## TaNb₂VO₁₀ (Pm), -2.25% isotropic strain within the (001) plane
PET-OMat-S+D3(BJ) (machine-learned potential) results
mean atomic volume: 13.5 Å³ per atom

## ZnSnN₂ (P6̄m2)
PBE+D3(BJ) results
mean atomic volume: 13.2 Å³ per atom

## SnGeSi14 (P-42m)
PBE results
lowest zone-center optical phonon frequency (negative if imaginary): 84.37 1/cm

## Pt2NiCu3 (P-3m1), +1% biaxial strain in the (0001) plane
PBEsol results
calculated band gap: 0.00 eV

## Ba₂HfSi₂O₈ (P4bm)
LDA results
calculated direct gap Eg,dir: 4.371 eV

## Zr₂WTiSi₄ (Pm), under uniaxial strain of -2.4% in the [100] direction
LDA results
calculated band gap: 0.00 eV

## ScN (F4̄3m), fixed GaN cell
r2SCAN results
⟨ε∞⟩: 6.513
polarization-averaged long-wavelength refractive index: 2.552
Δn (ne − no): 0.000
experiment: ScN (Fm-3m): electronic permittivity = 8.3 (film, spectroscopic ellipsometry); unstrained ScN (Fm-3m): refractive index = 2.46

## ordered ZnS₀.₇₅Se₀.₂₅ (Pm)
r2SCAN results
lattice parameter along the a axis: 6.325 Å
b: 3.851 Å
cell length c: 6.674 Å
mass density: 4.460 g/cc
average nearest-neighbor distance: 2.345 Å
lattice parameter β (conventional cell): 90.02 degrees

## BiSbSe2Te (R3m)
PBE+D3(BJ) results
calculated direct gap Eg,dir: 0.352 eV
experiment: BiSbSe2Te (alloy, R-3m): band gap = 0.16 eV (300 K, onset of infrared transmittance)

## HfZr₃Ti₂N₆ (P3̄m1), under uniaxial strain of +2% in the [112̄0] direction
PBEsol results
density of electronic states g(E) within roughly 0.4 eV on either side of the Fermi level: 0.345 states/eV per atom
E_strain: 5.001 meV/atom
uniaxial stress σ (positive in tension): 7.398 GPa

## BaPd₂PSb (P4mm)
PET-MAD-S 1.6 (machine-learned potential) results
shear modulus (VRH average): 23.94 GPa
Young's modulus E in the Hill approximation: 62.71 GPa
C11: 121.4 GPa
C12: 12.47 GPa
C13: 43.92 GPa
C33: 61.06 GPa

## TiSe₂, nanosheet, +1% equibiaxial in-plane strain
revPBE results
remark: doubtful
E_vac − EF: 5.23 eV